Within HSE06+D3(BJ), zirconium tin telluride (ZrSn3Te8) [No. 166] is found to have a volume of 30 Å³ per atom.

When unstrained CaO (Fm-3m) is measured, the volume is 13.91 Å³/atom (diffraction). rock-salt CaO [No. 225] (+1.6% uniaxial strain along [110]) was studied in rev-vdW-DF2, where its volume equals 14 Å³ per atom.